Calculated properties

1. Zn5SeTe4 (R3m), (11-20) surface, 4.2 Å film: GGA-PBEsol IP 5.4 eV
2. monoclinic Au3CuSn4(100) (C2/m), 10.8 Å thick film: GGA-PBEsol vacuum work function 4.6 eV
3. monoclinic Nb2Br5Cl3 (Cm): GGA-PBE (remark: doubtful: it includes the strain energy of another functional's geometry) E_f -1.1 eV/atom
4. SrGa2H2 (P-3m1), Ba substituting for Sr, 1 in 8: GGA-PBE unit-cell edge length a 4.451 angstrom, cell length c 4.769 angstrom, mean dopant-site bond length (CN = 6) 2.709 angstrom, atomic volume change ΔΩ/Ω_0 1.473 %
5. antiperovskite potassium auride oxide, nitrogen atom occupying an oxygen lattice site, site fraction 1/7: GGA-PBEsol (remark: doubtful) max. atomic spin moment m_s 0.652 μB
6. Cd3ZnS2Se2 (R3m), (11-20) surface, 6.2 Å film: GGA-PBEsol IP 5.8 eV
7. cubic Ru3Pt (Pm-3m), neutral antisite ruthenium on the platinum sublattice, cell size N_atoms = 32: GGA-PBEsol density of states within about 0.4 eV of the Fermi energy 1.031 states/eV per atom
8. β-TaNO(001) (P2_1/c), 7.7 Å thick film: GGA-PBE IP 6.9 eV
9. orthorhombic Si2CGe (Pmm2), antimony atom occupying a silicon lattice site (next to 2 Ge and 2 Si), site fraction 1/16: MACE-MPA-0 (machine-learned potential) (remark: doubtful: it relaxed to a cell whose proportions differ from the given one's by over 8%) substitution energy E_sub 0.8 eV
10. trigonal La2YLuO6(11-20) (P3m1), 3.8 Å thick film: GGA-PBE E_surf 0.9 J/m2
11. monoclinic SnGe2Si7C2 (Cm): PET-OMat-S (machine-learned potential) Hill shear modulus 55.78 GPa, VRH Young's modulus 138.8 GPa, maximum zone-centre vibrational frequency of the computational cell 634.9 1/cm, ν_H 0.244, v_L (polycrystal) 6.649 km s⁻¹, aggregate shear-wave velocity V_S 3.868 km s⁻¹
12. zeta′-Au5Sn, copper atom occupying a gold lattice site (next to 9 Au and 3 Sn), x_Cu = 20%: AM05 density of states within about 0.4 eV of the Fermi energy 0.262 states/eV per atom
13. ilmenite-type LiTaO3 (R-3): GGA-PBE single-crystal elastic constant C44 12.90 GPa
14. cubic carbon(110) (Fd-3m), 18.9-Å-thick slab passivated with hydrogen: r²SCAN calculated VBM–CBM gap 2.4 eV [experimental value: bulk C (diamond, Fd-3m): band gap = 5.47 eV (300 K)]
15. Ga2AlP2Sb, (11-20) film, about 8 Å thick (on the ordered crystal's own axes), with Bi for the outermost Sb: HSE06@PBE calculated E_g^dir 1.829 eV
16. Cu2InAlO4 (Pnnm), neutral Cu vacancy, 32-atom cell: GGA-PBE mean outward relaxation of the nearest neighbours around the defect 0.073 angstrom, max. displacement of host atoms 0.108 angstrom
17. tetragonal Mg2Li3NiIn2 (P-4m2): GGA-PBE E_f -0.2 eV/atom
18. rhombohedral ZrTiC2(11-20) (R-3m), 6.4 Å thick film: DFT-LDA (remark: doubtful) density of states within about 0.2 eV of the Fermi energy 0.211 states/eV per atom
19. NbTeSe, 2D sheet: HSE (remark: doubtful: this k-mesh is coarse for a metal) vacuum work function 5.0 eV
20. Au, (111) film, about 12 Å thick: BLYP density of states within about 0.2 eV of the Fermi energy 0.297 states/eV per atom
21. orthorhombic hafnium orthosilicate (Cmmm), neutral oxygen monovacancy (next to 1 Si), 24-atom supercell, referenced to the pure elements: MACE-MPA-0 (machine-learned potential) formation enthalpy 6.5 eV
22. rhombohedral indium monoselenide (R3m), 2D sheet, 3 ML: PBE+D3(BJ) calculated VBM–CBM gap 0.8 eV [experimental value: InSe (layered, R3m): band gap = 1.25 eV (few layers, 300 K, photocurrent spectroscopy)]
23. monoclinic Li2Ag5(100) (C2/m), 14.6 Å thick film: GGA-PBEsol vacuum work function 3.6 eV
24. Ge3Si3N8 (P-6), neutral Si vacancy, 28-atom cell: rSCAN max. atomic spin moment m_s 0.732 μB
25. bcc molybdenum(111), 5.4 Å thick film: SCAN calculated VBM–CBM gap 0.0 eV [experimental value: bulk Mo (Im-3m): band gap = 0 eV (a metal, no gap)]
26. orthorhombic digold trioxide(010) (Fdd2), 12.8 Å thick film: GGA-PBEsol IP 6.6 eV
27. trigonal Ba3ZrSn2O9 (P-3m1): rigid-ion Morse (force field) aggregate shear-wave velocity V_S 3.718 km s⁻¹, Debye temperature from elastic wave velocities 506.9 K
28. monoclinic InScO3(100) (C2/m), 5.8 Å thick film: GGA-PBE calculated VBM–CBM gap 1.9 eV
29. orthorhombic strontium hafnate (Pnma): HSE calculated largest energy gap near the Fermi level 5.853 eV, calculated energy of the lowest unoccupied state relative to the highest occupied state 5.853 eV [experimental value: SrHfO3 (Pnma): band gap = 6.1 eV (film, spectroscopic ellipsometry)]
30. monoclinic In5GaSb3As3 (Cm): r²SCAN density ρ 5.555 g/cm³, avg. NN distance r_NN 2.646 angstrom, unit-cell edge length a 19.30 angstrom, b lattice parameter 4.435 angstrom, cell length c 8.856 angstrom, lattice angle β of the conventional cell 103.2 deg
31. Al5Ga3Te3Se3S2 (Pm): r²SCAN electron band mass 0.50 m0
32. orthorhombic TiPtSiGe (Pmn2_1): PET-OMAD-S (machine-learned potential) E_f -0.6 eV/atom